Calculated properties

Ga₂Al₃As₅ (#8), under 2 GPa pressure | HISS+SOC | calculated band gap 2.18 eV
TaRhNiCu (I-4m2) | hybrid DFT (HSE06) | calculated band gap 0.00 eV
orthorhombic ZnSiN₂, -0.5% equibiaxial strain in (001) | PBEsol+D3(BJ) | calculated band gap 3.45 eV
Sr2MoO5 (C2), at 6 GPa | TASK | calculated band gap 3.84 eV
Cd₂Zn₂STe₃ (#156) | DFT-PBEsol (remark: doubtful: the gap is so narrow that the bands may be crossed or inverted) | calculated band gap 0.03 eV
Ta₂AsPO₁₀ (#115) | DFT-PBEsol (remark: doubtful: two programs disagree under PBEsol) | calculated band gap 3.39 eV
Mo2Nb2CN3 (Pmm2) | hybrid DFT (HSE06) | calculated band gap 0.00 eV
VRh₃ (#221), +1.5% [111] uniaxial strain | hybrid DFT (HSE06) | calculated band gap 0.00 eV
half-Heusler LiZnAs (F-43m), -2% uniaxial strain along [110] | M11 | calculated band gap 5.51 eV [measured: unstrained LiZnAs (F-43m): band gap = 1.51 eV (300 K, optical absorption edge)]
HfSSe (#156) | DD-RSH-CAM | calculated band gap 1.11 eV
Y₆AlSn (#123), fixed Sc₆AlSn cell | hybrid DFT (HSE06) | calculated band gap 0.00 eV
BeCd3Te4 (Pmm2) | DD-r2SCANH | calculated band gap 2.22 eV
Fe3Ag3O4 (R-3m), on the lattice of Ag3Au3O4 | PBEsol+SOC | calculated band gap 0.00 eV
fcc Pd, +1.2% [110] uniaxial strain | LDA (VWN) | calculated band gap 0.00 eV [measured: unstrained Pd (Fm-3m): band gap = 0 eV (a metal, no gap)]
MgB2GeN4 (I-42m) | B3LYP | calculated band gap 5.10 eV
Ba₄SiGeTe₈ (#6) | hybrid DFT (HSE06) | calculated band gap 1.41 eV